With r²SCAN, we obtain for BaNb2Si3O12 in P2_13 (remark: without LO-TO splitting) a top optical phonon of 1129 cm⁻¹.

Calculations on CuScS2 in Pnma with r²SCAN+rVV10 (remark: without LO-TO splitting) yield a top optical phonon of 403 cm⁻¹.

Calculations on NaMgAs in P4/nmm with HSE (remark: without LO-TO splitting) yield a top optical phonon of 316 cm⁻¹.

With r²SCAN, we obtain for Li3AlGeO5 in C2/c (remark: without LO-TO splitting) a top optical phonon of 749 cm⁻¹.

With r²SCAN+rVV10, we obtain for AgScS2 in C222_1 (remark: without LO-TO splitting) a top optical phonon of 381 cm⁻¹.

With r²SCAN, we obtain for LaScO3 in Imma (remark: without LO-TO splitting) a top optical phonon of 694 cm⁻¹.

With HSE, we obtain for BeTiO3 in Cmcm (remark: without LO-TO splitting) a top optical phonon of 1034 cm⁻¹.

Calculations on V2Mo2O11 in C2/m with r²SCAN+rVV10 (remark: without LO-TO splitting) yield a top optical phonon of 1017 cm⁻¹.

Calculations on Tl2BeCl4 in Pnma with r²SCAN+rVV10 (remark: without LO-TO splitting) yield a top optical phonon of 577 cm⁻¹.

With r²SCAN+rVV10, we obtain for LiScMg2Sn2 in P-4m2 (remark: without LO-TO splitting) a top optical phonon of 287 cm⁻¹.

With r²SCAN, we obtain for AgTiF5 in Immm (remark: without LO-TO splitting) a top optical phonon of 620 cm⁻¹.

Calculations on K3SbS4 in I-43m with r²SCAN+rVV10 (remark: without LO-TO splitting) yield a top optical phonon of 357 cm⁻¹. Measurements on K3SbS4 (Cmc21) find a highest zone-centre phonon of 390 cm⁻¹ (powder, Raman).

Calculations on LiBeF3 in R-3 with r²SCAN+rVV10 (remark: without LO-TO splitting) yield a top optical phonon of 970 cm⁻¹.

With r²SCAN, we obtain for cubic Ca3AsN (remark: without LO-TO splitting) a top optical phonon of 368 cm⁻¹.

Calculations on Li2SiO3 in Cmc21 with r²SCAN (remark: without LO-TO splitting) yield a top optical phonon of 1035 cm⁻¹.

Calculations on ThSe2 in P21/m with r²SCAN (remark: without LO-TO splitting) yield a top optical phonon of 215 cm⁻¹.